Simulation summary

Measurements on HfO2 (phase not stated) find an electron affinity of 2.7 eV. With DFT-PBE, we obtain for the (100) surface of HfO2 (space group P42/nmc) (12.6 Å film) an electron affinity of 1.92 eV. With DFT-PBEsol, we obtain for ordered Ga0.5Al0.5As(11-20) (space group P3m1, #156) (10.0 Å thick) a computed minimum direct band gap of 1.517 eV. With PBE+D3(BJ), we obtain for GaInSeTe (space group P3m1, #156) a unit-cell parameter a of 4.053 Å and a c of 16.49 Å. With PBE+D3(BJ), we obtain for alpha-LiFeO2-type InLiO2(001) (7.1 Å thick) an electron affinity of 4.42 eV. Experiment gives Al3GaO6 (alloy, R-3c) a band gap of 7.88 eV (film, XPS energy-loss onset). Calculations on W substituting for Al (site 3 of 3) in Al3GaO6 (space group R3) (1 in 12) with PBE0@PBE yield a computed width of the largest electronic gap close to EF of 3.860 eV, a computed E_LUMO − E_HOMO of 3.049 eV, a M_tot per cell of 3 μB and a maximum spin magnetic moment on a single atom of 2.027 μB. Calculations on the (111) surface of L12 TiZn3 (space group Pm-3m) (8.9 Å film) with DFT-PBE (remark: doubtful: it includes the strain energy of another functional's geometry) yield a surface formation energy of 1.46 J/m2. With DFT-r2SCAN, we obtain for a S-for-P substitution (SP) (site 3 of 6) in Nb4CP3 (space group P3m1, #156) (doped with 16.7% sulfur) an average DOS within approximately ±0.4 eV of the Fermi level of 0.468 states/eV per atom. Calculations on ordered Si0.25Ge0.75 (space group P-4m2, #115) with PET-OMat-S (machine-learned potential) yield a bulk elastic modulus of 64 GPa. Calculations on a neutral Cr-site vacancy (VCr) in spinel Cr2CdSe4 (space group Fd-3m, #227) (28-atom supercell) with revTPSS yield a M_tot per cell of 18 μB and a maximum spin magnetic moment on a single atom of 3.038 μB. With DFT-r2SCAN, we obtain for a 2D sheet of Pt2SeSTe2 (remark: doubtful) an electron effective mass of 1.51 m_0. Calculations on a 2D sheet of 10H-PbI2 (space group P3m1, #156) (1 layer thick) with rev-vdW-DF2 yield an E_vac − E_VBM of 6.51 eV. Calculations on Al2B3As5(11-20) (space group R3m, #160) (3.6 Å thick) with PBE+D3(BJ) (remark: doubtful: it includes the strain energy of another functional's geometry) yield a surface formation energy of 0.76 J/m2. Calculations on PbCsI2Cl (space group P4/mmm, #123) with PET-OMAD-S (machine-learned potential) yield a bulk elastic modulus of 18 GPa. Experimentally, bulk CrTe (B8_1 (NiAs type), P63/mmc) has a band gap of 0 eV (metallic, no gap). Calculations on NaCl-type CrTe(001) (17.2 Å thick) with DFT-PBE yield a computed band gap of 0.00 eV. In the lab, GaAs (F-43m) shows a longitudinal speed of sound of 5.2 km/s (cubic), a transverse speed of sound of 3.35 km/s (single crystal, 300 K, piezoelectrically active shear mode) and a Debye temperature of 344 K (zincblende, 300 K). With MACE-MPA-0 (machine-learned potential), we obtain for zinc-blende GaAs (space group F-43m, #216) an aggregate compressional wave velocity VP of 4.629 km/s, a polycrystalline transverse sound velocity of 2.556 km/s and a Debye temperature from elastic constants of 295.5 K. Calculations on a N-for-C substitution (NC) in Y2CsCAs (space group P4mm, #99) (1 out of 6) with DFT-PBEsol (remark: doubtful) yield a M_tot per cell of 0.244 μB and a maximum spin magnetic moment on a single atom of 0.011 μB. With RPBE, we obtain for ordered In0.5Ga0.5Sb(11-20) (space group P3m1, #156) (8.9 Å thick) (remark: doubtful: it includes the strain energy of another functional's geometry) a surface formation energy of 0.20 J/m2. With HSE06@PBE, we obtain for a (001)-cut slab of MgS (about 10 Å thick, with calcium in place of the outermost magnesium) an electron affinity of 1.36 eV. Calculations on a neutral Te-on-Pt antisite in PtMoSe3Te (space group P3m1) (24-atom cell) with rev-vdW-DF2 yield a mean outward displacement of first-shell atoms from the defect site of 0.202 Å and a largest atomic shift in the host crystal of 0.205 Å. With DFT-PBE, we obtain for an Y-for-In substitution (YIn) in Al2GaInN4 (space group P3m1, #156) (1 out of 4) a substitutional energy of -2.77 eV. With DFT-PBE, we obtain for Ni substituting for Zn in Zn2Al5 (space group C2/m) (1 in 10) (remark: doubtful) a substitutional energy of -0.87 eV. Calculations on Ti2CdMgO6 (space group R3, #146) with DFT-PBE yield a hole effective mass (harmonic mean over directions) of 2.042 m_0. Calculations on a Cl-for-Se substitution (ClSe) in a sheet of PtSe2 (1 out of 24) with DFT-PBEsol yield a unit-cell parameter a of 3.699 Å, a thickness d from the bottommost to the topmost atom of 2.652 Å, an average nearest-neighbor distance at the 3-coordinate dopant site of 2.544 Å and a relative change in area per atom of -0.093 %. With r2SCAN+SOC, we obtain for La substituting for Th in ThSi2 (space group I41/amd) (25% La) an average DOS within approximately ±0.4 eV of the Fermi level of 0.586 states/eV per atom. Calculations on a neutral Ga-site vacancy (VGa) in beta-AlGaO3 (space group C2/m, #12) (30-atom supercell) with DFT-PBE yield a mean outward displacement of first-shell atoms from the defect site of 0.207 Å and a largest atomic shift in the host crystal of 0.386 Å. Calculations on SnPbTe2(110) (space group P4/mmm, #123) (9.7 Å thick) with RPBE yield an E_vac − E_VBM of 4.06 eV. Calculations on AlAuTe2(11-20) (space group P3m1, #156) (8.8 Å thick) with DFT-r2SCAN (remark: doubtful: it includes the strain energy of another functional's geometry) yield a surface formation energy of -0.09 J/m2. With DFT-PBE, we obtain for neutral antisite La on the Al sublattice (LaAl) in AlCrLa2O6 (space group R-3, #148) (40-atom supercell) a M_tot per cell of 12 μB and a maximum spin magnetic moment on a single atom of 2.186 μB. As measured, SiO2 (quartz, P3121) has a mean surface energy of 0.78 J/m² (powder). Calculations on α-quartz SiO2(0001) (space group P3221, #154) (10.9 Å thick) with DFT-r2SCAN yield a surface formation energy of 2.59 J/m2. With DFT-PBEsol, we obtain for zinc-blende BP(110) (space group F-43m, #216) (9.6 Å thick) an average nearest-neighbor distance of 1.924 Å, a film thickness (nucleus to nucleus) of 8.266 Å and a closest atom–atom distance of 1.888 Å. Calculations on a 2D sheet of Ga3In3Se2STe3 with DFT-PBE (remark: doubtful: it includes the strain energy of another functional's geometry) yield a mixing energy relative to isostructural InGaSeTe and InGaSTe sheets of -1.815 meV/atom. With optB88-vdW, we obtain for As substituting for Se (next to 3 Ti) in TiPtSe4 (space group P-3m1) (25% As) an average DOS within approximately ±0.4 eV of the Fermi level of 0.362 states/eV per atom.